DFT results

When NaBaH3 [#221] is calculated with r2SCAN, the formation energy is -0.47 eV per atom. When LuAgTe2 [R3m] is calculated with r²SCAN+rVV10, the formation energy is -0.98 eV per atom. We ran r2SCAN on GeSi6C7 [#36] and found that its formation energy is -0.19 eV per atom. When Y2Ag [#62] is calculated with r2SCAN, the formation energy is -0.22 eV per atom. When AlB2-type MgB2 is calculated with r2SCAN, the formation energy is -0.20 eV per atom. When it is measured, the formation enthalpy is -55.66 kJ/mol (calorimetry). We ran r2SCAN on AcNi4B [P6/mmm] and found that its formation energy is -0.29 eV per atom. When AcGaGe [#187] is calculated with r2SCAN, the formation energy is -0.76 eV per atom. We ran r2SCAN on ReGaSi [P4/nmm] and found that its formation energy is -0.33 eV per atom. When VO(AsO4) [C2] is calculated with r²SCAN+rVV10, the formation energy is -1.89 eV per atom. When MnBrCl [#12] is calculated with r²SCAN+rVV10, the formation energy is -1.44 eV per atom. When CuBS2 [#122] is calculated with r²SCAN+rVV10, the formation energy is -0.47 eV per atom. We ran r2SCAN on CaThGe3 [#115] and found that its formation energy is -0.68 eV per atom. When Tl2CdO2Cl4 [Cm] is calculated with r²SCAN+rVV10, the formation energy is -1.03 eV per atom. We ran PBEsol on Sr2Pd6B [Fm-3m] and found that its formation energy is -0.56 eV per atom. We ran r2SCAN on CoCuGa [#10] and found that its formation energy is -0.09 eV per atom. We ran r²SCAN+rVV10 on KAgBr3 [#167] and found that its formation energy is -1.00 eV per atom.